Simulation summary

ZrV2SnSe8 in No. 5, atomically thin sheet, 1-layer by PBEsol+DMFT => largest screened d-shell local moment in the paramagnetic phase 1.195 Bohr magnetons, largest instantaneous d-shell moment m_inst 2.048 Bohr magnetons, mass enhancement m*/m 1.802
Co6Hf2ZrSi6 in No. 69, Bi on the Si site (site 2 of 2), on 1 of 18 sublattice sites by MS1 (remark: doubtful: it includes the strain energy of another functional's geometry) => ΔE_sub 3.9 eV
MgZn2Cd2HgTe6 in Cm by PET-OMat-S+D3(BJ) (machine-learned potential) => compression modulus 41 GPa
HfRhNiZn in No. 119, Mo on the Hf site, on 1 of 8 sublattice sites by BLYP => DOS near E_F (about ±0.4 eV) 0.459 states/eV per atom
Ag5Cu4 in P31m, (10-10) surface, 12.4 Å film by r²SCAN => average nearest-neighbor distance ⟨d_NN⟩ 2.566 Å, film thickness t from the outermost nuclear positions 11.23 Å, smallest interatomic separation 2.402 Å
Mo4ReS9Te in No. 8, atomically thin sheet, 1-layer by HSE06+D3(BJ) => theoretical E_g 0.0 eV
SrScAgSSe2 in Cmcm by HSE => enthalpy of formation -1.6 eV per atom
Cd6HgS6Se in No. 160, neutral S-site vacancy (site 1 of 6), pure-element reservoirs, 42-atom supercell by HSE (remark: doubtful: it includes the strain energy of another functional's geometry) => formation enthalpy 1.7 eV
TiNi9Sb2 in No. 123, neutral Ni-site vacancy (site 2 of 4), pure-element reservoirs, 48-atom supercell by r²SCAN => formation enthalpy 0.5 eV
CuGeP2 in No. 122 by HSE => theoretical E_g 0.0 eV
InGa3N2As2 in No. 6 by r²SCAN => a-axis lattice constant 6.075 Å, lattice parameter b 3.660 Å, lattice parameter c 6.386 Å
Y3Co(001) in No. 62, 12.3 Å thin film by HSE (remark: doubtful: it includes the strain energy of another functional's geometry) => surface energy per unit area 1.2 J/m2
V2Rh3(001) in No. 71, 13.7 Å thin film by HSEsol (remark: doubtful: it includes the strain energy of another functional's geometry) => surface energy per unit area 2.5 J/m2
Rh2PdSi2 in P4/mbm by N12 (remark: doubtful: it includes the strain energy of another functional's geometry) => enthalpy of formation -0.9 eV per atom
BeZnGe2As4(100) in No. 121, 5.5 Å thin film by PET-MAD-S 1.6 (machine-learned potential) => surface energy per unit area 1.0 J/m2
Sc6Zn5Si in Cmmm, (010) surface, 21.0 Å film by HSE => DOS near E_F (about ±0.2 eV) 0.630 states/eV per atom
Al3Ga3S6TeSe2 in Cm by HSE => enthalpy of formation -0.9 eV per atom
Hf2ZrAuN in No. 123 by HSE => average volume per atom 17 Å³ per atom
LiPd2 in No. 227 by WC => DOS near E_F (about ±0.4 eV) 0.462 states/eV per atom
chalcopyrite CuInSe2 in I-42d, Na substituting for In, 1 in 8 by PET-MAD-S 1.6 (machine-learned potential) => ΔE_sub 0.2 eV
YGa5Al in No. 123, Ca on the Y site, dopant: Ca, 16.7% by r²SCAN => ⟨d_NN⟩ (dopant site, 14-fold coordination) 3.102 Å, relative change in volume per atom -0.163 %
ikunolite (Bi4S3) in R-3m, P substituting for S (6-fold site), 1 in 12 by rVV10 => ΔE_sub 1.1 eV
Ga3As2Sb(10-10) in No. 157, 12.3 Å thin film by GGA-PBEsol => theoretical E_g 0.8 eV
L12 FePt3 in No. 221 by LDA => DOS near E_F (about ±0.4 eV) 1.131 states/eV per atom, near-E_F spin polarization -39.05 %, largest local spin magnetic moment μ_spin 3.104 Bohr magnetons, magnetocrystalline anisotropy energy E_MCA (positive favors an easy axis) 0.000 meV/atom, magnetocrystalline anisotropy constant K (K > 0 for an easy axis) 0.000 MJ/m³, local orbital moment on the most magnetic species 0.078 Bohr magnetons; vs experimental value: ordered moment = 3.3 μB (Cu3Au type, for Fe, 0 K, saturation moment); FePt3 (chemically disordered, Fm-3m): magnetic anisotropy constant = 0.006 MJ/m³ (film, uniaxial Ku, disordered by ion irradiation)
Sc4In2O(001) in No. 139, 7.5 Å thin film by vdW-DF => theoretical E_g 0.0 eV
Al4TiGeO10 in No. 38 by DD-RSH-CAM => theoretical largest energy gap near the Fermi level 7.150 eV, theoretical occupied-unoccupied gap 7.150 eV
NpOS(100) in No. 129, 7.5 Å thin film by r²SCAN (remark: doubtful: it includes the strain energy of another functional's geometry) => surface energy per unit area 0.7 J/m2
FeIrCo4 in Pmmm, (110) surface, 8.2 Å film by HSEsol (remark: not the ground state) => net magnetic moment μ 2.0 Bohr magnetons per atom
FeNiPt in Cmcm by r²SCAN => DOS near E_F (about ±0.4 eV) 0.601 states/eV per atom, near-E_F spin polarization -52.80 %, largest local spin magnetic moment μ_spin 3.261 Bohr magnetons
Ti2Ga in Cmcm by PET-OMat-S (machine-learned potential) => average volume per atom 16 Å³ per atom; vs experimental value: Ti2Ga (P63/mmc): volume = 16.15 Å³/atom (diffraction)
Hf2ScPt2Ag3 in No. 38 by rev-vdW-DF2 (remark: doubtful: it includes the strain energy of another functional's geometry) => ΔE_mix vs. P-62m Sc3Pt2Ag3 and P-62m Hf3Pt2Ag3 -5.557 meV/atom
Y2Ge3N4O3 in P-421m by HSE => average volume per atom 13 Å³ per atom